First-principles data

crystal  symmetry  experiment  theory  result
Pd  R-3m  Pd (Fm-3m): plasma energy 5.5 eV  r2SCAN  plasma frequency 6.08 eV; rms Fermi velocity 4.07 ×10⁵ m/s; resistivity times mean free path 6.79 ×10⁻¹⁶ Ω m²; lowest plasma frequency 5.34 eV; highest plasma frequency 6.41 eV; resistivity times mean free path along best axis 6.15 ×10⁻¹⁶ Ω m²
tetragonal TiAgZnIn  P4mm  -  r2SCAN  states at the Fermi level per eV per atom of its element (Ti 3d) 0.71; states at the Fermi level per eV per atom of its element (Ag 4d) 0.030; states at the Fermi level per eV per atom of its element (Zn 3d) 0.008; states at the Fermi level per eV per atom of its element (In 5s) 0.042; states at the Fermi level per eV per atom of its element (In 5p) 0.22
cubic Ba<sub>2</sub>RhCuZn<sub>6</sub>  Fm-3m  -  r2SCAN  electrons per atom (filled shells, Ba 5p) 6.0; band centre from the Fermi level (filled shells, Ba 5p) -14.21 eV; electrons per atom (filled shells, Rh 4d) 8.9; band centre from the Fermi level (filled shells, Rh 4d) -2.65 eV; electrons per atom (filled shells, Cu 3d) 9.8; band centre from the Fermi level (filled shells, Cu 3d) -3.71 eV
monoclinic Ag<sub>3</sub>Zn<sub>4</sub>Al<sub>2</sub>  C2/m  -  r2SCAN  width of hyperbolic range 0.00 eV; mean interband ε2 from 800 to 2500 nm 50
MgSn2O2(PO4)2  Fdd2  -  r2SCAN shifted to the HSE06 gap  refractive index at 589 nm (along a) 1.73; refractive index at 589 nm (along b) 1.72; refractive index at 589 nm (along c) 1.71
monoclinic PdGeO<sub>4</sub>  C2/m  -  r2SCAN+rVV10  shear modulus 57.6 GPa; Young's modulus 142 GPa; Poisson ratio 0.23; density 6.10 g/cm³; hydrostatic bulk modulus 48.9 GPa; universal anisotropy index 10
Rb3B6O10Cl  R3m  -  r2SCAN shifted to the HSE06 gap  refractive index at 589 nm (across c) 1.60; refractive index at 589 nm (along c) 1.57
tetragonal Ra<sub>2</sub>Ca<sub>2</sub>P<sub>2</sub>O  I4/mmm  -  r2SCAN+rVV10 shifted to the HSE06 gap  calculated onset above band gap 0.03 eV; onset of direct absorption at 10 per μm 2.80 eV; direct absorption at 589 nm 4.0 per μm; efficiency of an ideal solar cell 0.5 μm thick by direct absorption 31.2 %
tetragonal CsNaU<sub>2</sub>O<sub>7</sub>  P4/mmm  -  r2SCAN  hole mass (in the ab plane) 1.7 m_e; hole mass (along c) 0.74 m_e
triclinic FeVO4  P-1  bulk modulus 80 GPa (give or take 4, by x-ray diffraction under pressure, on a single crystal)  r2SCAN+U  calculated least direct gap slope with log volume 0.08 eV; log moment slope with log volume 0.06; hydrostatic bulk modulus 94.3 GPa
orthorhombic Nb<sub>5</sub>Cu  Cmmm  -  r2SCAN  resistivity times mean free path along worst axis 9.61 ×10⁻¹⁶ Ω m²
tetragonal CaZnGaAl<sub>2</sub>  I4mm  -  r2SCAN  elastic constant (C11) 140 GPa; elastic constant (C12) 33.4 GPa; elastic constant (C13) 30.2 GPa; elastic constant (C33) 164 GPa; elastic constant (C44) 62.9 GPa; elastic constant (C66) 48.1 GPa
PtAuCl4  P-1  -  r2SCAN+rVV10  nearest neighbours (Pt–Cl) 2.30 Å; nearest neighbours (Au–Cl) 2.45 Å
hexagonal Pa<sub>2</sub>AgAl<sub>3</sub>  P6<sub>3</sub>/mmc  -  r2SCAN  volume 19.9 Å³ per atom
Sr6ScCr(BO3)6  R-3  -  r2SCAN+U shifted to the HSE06 gap  refractive index at 589 nm (across c) 1.75; refractive index at 589 nm (along c) 1.77
monoclinic Co<sub>3</sub>(AsO<sub>4</sub>)<sub>2</sub>  P2<sub>1</sub>/c  -  HSE06  calculated band gap 3.56 eV